Relaxed structures from a DFT study of interstitial Ni in MoS2 (P63/mmc)

They can include metastable forms and reference structures, such as a clean host or a free molecule. Learned potentials proposed many of the starting structures, and made any amorphous part.

A periodic cell (Mo18NiS36, charge +2), relaxed in HSE06 with forces of up to 0.12 eV/Å left:
55
Lattice="9.5196 0 0 4.7598 8.2442 0 0 0 12.4361" pbc="T T T"
Ni 3.167 1.827 0.452
S 1.542 0.89 1.622
S 4.803 0.892 1.62
S 7.933 0.919 1.616
S 3.175 3.713 1.619
S 6.348 3.664 1.612
S 9.52 3.665 1.612
S 4.763 6.409 1.615
S 7.935 6.411 1.611
S 11.106 6.411 1.612
Mo 7.929 4.577 3.139
Mo 12.689 7.325 3.147
Mo 3.168 1.828 3.165
Mo 6.351 1.835 3.151
Mo 9.504 1.835 3.152
Mo 4.766 4.581 3.151
Mo 11.092 4.583 3.151
Mo 6.341 7.312 3.152
Mo 9.516 7.313 3.151
S 1.58 0.915 4.681
S 4.765 0.915 4.68
S 7.931 0.917 4.684
S 3.173 3.673 4.679
S 6.353 3.671 4.681
S 9.513 3.671 4.681
S 4.758 6.413 4.684
S 7.933 6.408 4.681
S 11.107 6.415 4.683
S 3.174 1.83 7.761
S 6.359 1.834 7.758
S 9.508 1.833 7.759
S 4.77 4.586 7.759
S 7.934 4.579 7.775
S 11.097 4.587 7.759
S 6.343 7.314 7.759
S 9.523 7.313 7.758
S 12.692 7.325 7.773
Mo 1.571 0.907 9.274
Mo 4.786 0.906 9.273
Mo 7.938 0.922 9.298
Mo 3.178 3.693 9.275
Mo 6.35 3.666 9.297
Mo 9.527 3.666 9.297
Mo 4.767 6.414 9.298
Mo 7.938 6.42 9.297
Mo 11.107 6.413 9.297
S 3.175 1.832 10.742
S 6.345 1.827 10.824
S 9.521 1.826 10.824
S 4.755 4.582 10.824
S 7.933 4.581 10.828
S 11.11 4.583 10.826
S 6.342 7.332 10.824
S 9.523 7.331 10.826
S 12.691 7.328 10.83

A periodic cell (Mo18NiS36), relaxed in DD-RSH-CAM with forces of up to 0.24 eV/Å left:
55
Lattice="9.5196 0 0 4.7598 8.2442 0 0 0 12.4361" pbc="T T T"
Ni 3.168 1.831 0.468
S 1.515 0.875 1.614
S 4.831 0.879 1.617
S 7.932 0.923 1.625
S 3.177 3.748 1.613
S 6.353 3.668 1.625
S 9.511 3.669 1.618
S 4.763 6.412 1.624
S 7.933 6.401 1.618
S 11.103 6.412 1.628
Mo 3.175 1.839 3.147
Mo 6.363 1.845 3.165
Mo 9.489 1.85 3.164
Mo 4.779 4.588 3.163
Mo 7.931 4.577 3.151
Mo 11.08 4.584 3.159
Mo 6.348 7.288 3.164
Mo 9.508 7.298 3.162
Mo 12.688 7.325 3.153
S 1.592 0.917 4.676
S 4.755 0.915 4.682
S 7.933 0.915 4.697
S 3.172 3.666 4.681
S 6.354 3.67 4.693
S 9.512 3.671 4.693
S 4.76 6.413 4.697
S 7.934 6.401 4.694
S 11.104 6.41 4.688
S 3.174 1.832 7.742
S 6.36 1.836 7.747
S 9.506 1.835 7.747
S 4.77 4.587 7.747
S 11.098 4.588 7.747
S 6.343 7.315 7.746
S 9.523 7.316 7.747
S 7.935 4.581 7.765
S 12.692 7.327 7.764
Mo 1.57 0.906 9.263
Mo 4.784 0.906 9.265
Mo 7.937 0.921 9.294
Mo 3.177 3.691 9.267
Mo 6.349 3.666 9.292
Mo 9.527 3.665 9.292
Mo 4.766 6.414 9.293
Mo 7.937 6.42 9.292
Mo 11.106 6.412 9.293
S 3.171 1.829 10.722
S 6.344 1.827 10.823
S 9.523 1.825 10.823
S 4.755 4.58 10.822
S 7.935 4.58 10.827
S 11.111 4.58 10.824
S 6.344 7.332 10.822
S 9.523 7.331 10.824
S 12.693 7.326 10.829

A periodic cell (Mo18NiS36, charge +2), relaxed in DD-RSH-CAM with forces of up to 0.20 eV/Å left:
55
Lattice="9.5196 0 0 4.7598 8.2442 0 0 0 12.4361" pbc="T T T"
Ni 3.164 1.832 0.442
S 1.523 0.882 1.624
S 4.817 0.899 1.611
S 7.933 0.922 1.602
S 3.185 3.727 1.612
S 6.353 3.669 1.593
S 9.514 3.667 1.593
S 4.764 6.412 1.6
S 7.931 6.408 1.593
S 11.108 6.415 1.589
Mo 3.165 1.826 3.125
Mo 6.354 1.837 3.13
Mo 9.499 1.834 3.136
Mo 4.769 4.582 3.13
Mo 7.931 4.578 3.119
Mo 11.091 4.585 3.123
Mo 6.339 7.309 3.135
Mo 9.518 7.312 3.123
Mo 12.688 7.323 3.13
S 1.581 0.912 4.665
S 4.763 0.909 4.657
S 7.93 0.914 4.668
S 3.169 3.67 4.655
S 6.354 3.668 4.667
S 9.517 3.672 4.666
S 4.758 6.409 4.668
S 7.939 6.406 4.666
S 11.103 6.41 4.663
S 3.175 1.832 7.774
S 6.359 1.836 7.774
S 9.508 1.835 7.774
S 4.771 4.588 7.775
S 7.934 4.581 7.791
S 11.097 4.589 7.773
S 6.342 7.315 7.774
S 9.524 7.314 7.773
S 12.691 7.325 7.788
Mo 1.566 0.905 9.294
Mo 4.793 0.902 9.294
Mo 7.937 0.922 9.318
Mo 3.177 3.7 9.294
Mo 6.35 3.667 9.322
Mo 9.527 3.665 9.319
Mo 4.766 6.413 9.319
Mo 7.937 6.421 9.319
Mo 11.105 6.412 9.32
S 3.176 1.831 10.726
S 6.351 1.823 10.847
S 9.516 1.824 10.845
S 4.756 4.586 10.848
S 6.339 7.328 10.847
S 7.936 4.581 10.85
S 11.107 4.584 10.851
S 9.525 7.325 10.851
S 12.691 7.325 10.851

A periodic cell (Mo18NiS36, charge +2, net moment 2 μB), relaxed in DD-RSH-CAM with forces of up to 0.14 eV/Å left:
55
Lattice="9.5196 0 0 4.7598 8.2442 0 0 0 12.4361" pbc="T T T"
Ni 3.113 1.804 0.383
S 6.364 3.676 1.647
S 9.518 3.664 1.645
S 7.931 6.411 1.645
S 11.108 6.415 1.64
S 1.483 0.855 1.696
S 4.816 0.904 1.659
S 7.933 0.925 1.657
S 3.192 3.725 1.661
S 4.767 6.409 1.657
Mo 3.164 1.826 3.199
Mo 6.356 1.849 3.186
Mo 9.493 1.843 3.204
Mo 4.78 4.58 3.188
Mo 7.94 4.583 3.174
Mo 11.092 4.584 3.178
Mo 6.344 7.298 3.205
Mo 9.516 7.313 3.177
Mo 12.688 7.324 3.184
S 1.582 0.914 4.73
S 4.763 0.916 4.713
S 7.924 0.915 4.73
S 3.174 3.668 4.713
S 6.366 3.675 4.723
S 9.522 3.68 4.726
S 4.755 6.405 4.731
S 7.949 6.407 4.726
S 11.102 6.41 4.716
S 3.176 1.833 7.709
S 6.372 1.836 7.715
S 9.503 1.832 7.723
S 4.777 4.599 7.715
S 7.933 4.58 7.742
S 11.087 4.595 7.715
S 6.338 7.313 7.723
S 9.524 7.303 7.715
S 12.689 7.325 7.745
Mo 1.565 0.903 9.234
Mo 4.805 0.896 9.221
Mo 3.178 3.715 9.221
Mo 7.938 0.92 9.273
Mo 6.347 3.665 9.265
Mo 9.527 3.663 9.267
Mo 4.766 6.415 9.272
Mo 7.936 6.421 9.267
Mo 11.102 6.41 9.27
S 3.2 1.846 10.632
S 6.343 1.824 10.792
S 9.526 1.825 10.797
S 4.753 4.58 10.793
S 7.931 4.578 10.799
S 11.111 4.577 10.797
S 6.344 7.334 10.797
S 9.521 7.331 10.797
S 12.688 7.323 10.806

A periodic cell (Mo18NiS36), relaxed in HSE06 with forces of up to 0.18 eV/Å left:
55
Lattice="9.5196 0 0 4.7598 8.2442 0 0 0 12.4361" pbc="T T T"
Ni 3.163 1.824 0.523
S 1.52 0.88 1.559
S 4.821 0.889 1.559
S 7.932 0.918 1.606
S 3.178 3.729 1.557
S 6.35 3.667 1.601
S 9.515 3.668 1.599
S 4.759 6.412 1.605
S 7.933 6.408 1.599
S 11.11 6.415 1.605
Mo 3.169 1.828 3.094
Mo 6.351 1.839 3.141
Mo 9.508 1.838 3.141
Mo 4.768 4.579 3.14
Mo 7.929 4.578 3.136
Mo 11.093 4.578 3.136
Mo 6.346 7.314 3.139
Mo 9.512 7.316 3.136
Mo 12.689 7.325 3.14
S 1.606 0.927 4.646
S 4.739 0.926 4.645
S 3.171 3.641 4.646
S 7.932 0.916 4.679
S 6.349 3.667 4.679
S 9.518 3.666 4.676
S 4.76 6.412 4.678
S 7.933 6.412 4.675
S 11.105 6.412 4.676
S 3.174 1.832 7.782
S 6.35 1.833 7.77
S 9.516 1.833 7.77
S 4.763 4.582 7.77
S 7.934 4.58 7.775
S 11.104 4.583 7.77
S 6.346 7.324 7.769
S 9.521 7.324 7.769
S 12.694 7.328 7.773
Mo 1.582 0.913 9.305
Mo 4.772 0.913 9.306
Mo 7.937 0.92 9.309
Mo 3.176 3.677 9.307
Mo 6.349 3.666 9.307
Mo 9.525 3.666 9.308
Mo 4.765 6.414 9.308
Mo 7.937 6.417 9.307
Mo 11.11 6.415 9.306
S 3.171 1.83 10.845
S 6.345 1.83 10.84
S 9.522 1.829 10.841
S 4.759 4.579 10.84
S 7.934 4.58 10.843
S 11.108 4.582 10.841
S 6.346 7.329 10.841
S 9.523 7.327 10.841
S 12.694 7.327 10.843

A periodic cell (Mo18NiS36, charge +2, net moment 2 μB), relaxed in DD-RSH-CAM:
55
Lattice="9.5196 0 0 4.7598 8.2442 0 0 0 12.4361" pbc="T T T"
S 1.583 0.937 1.627
S 4.757 0.916 1.614
S 7.933 0.917 1.615
S 3.149 3.653 1.631
S 6.345 3.659 1.596
S 9.536 3.655 1.627
S 4.754 6.415 1.596
S 7.938 6.415 1.591
S 11.104 6.412 1.614
Mo 6.337 1.829 3.141
Mo 4.762 4.58 3.121
Mo 7.912 4.581 3.123
Mo 6.338 7.309 3.122
Mo 9.508 7.321 3.142
Mo 12.686 7.322 3.142
Mo 3.174 1.819 3.169
Mo 9.501 1.822 3.167
Mo 11.094 4.588 3.169
S 1.583 0.894 4.681
S 4.767 0.909 4.685
S 7.921 0.909 4.685
S 3.188 3.673 4.679
S 6.344 3.675 4.665
S 9.498 3.672 4.682
S 4.769 6.404 4.665
S 7.92 6.405 4.666
S 11.104 6.423 4.685
S 3.195 1.823 7.748
S 4.772 4.587 7.744
S 7.926 4.587 7.745
S 11.109 4.602 7.748
S 6.349 7.318 7.744
S 6.349 1.821 7.764
S 9.504 1.824 7.751
S 9.533 7.335 7.763
S 12.684 7.336 7.765
Mo 1.597 0.908 9.26
Mo 4.781 0.914 9.306
Mo 7.932 0.916 9.309
Mo 3.191 3.675 9.262
Mo 6.355 3.667 9.288
Mo 9.519 3.677 9.262
Mo 4.767 6.418 9.288
Mo 7.945 6.419 9.287
Mo 11.115 6.43 9.307
S 3.156 1.842 10.8
S 6.348 1.837 10.833
S 9.543 1.843 10.8
S 4.76 4.579 10.815
S 7.936 4.58 10.816
S 11.108 4.56 10.803
S 6.348 7.329 10.815
S 9.516 7.325 10.838
S 12.699 7.325 10.833
Ni 1.6 2.741 12.433
